According to LDA, AgInTe2 (space group No. 156) has an electronic DOS in a window of about ±0.2 eV centered on the Fermi energy of 0.180 states/eV per atom and a ⟨v_F⟩ of 2.856 10⁵ m/s. At the PET-OMAD-S (machine-learned potential) level, InAlSb2 (space group R3m) shows a volume per atom of 31.7 A^3/atom. According to RPA@r2SCAN, B13O2 (space group R-3m) has an enthalpy of formation of -0.10 eV/atom. According to HSE06, CaIrO3 (space group No. 182) has a calculated band gap E_g of 0.00 eV. Experiment gives CaIrO3 (post-perovskite, Cmcm) a band gap of 0.34 eV (resistivity).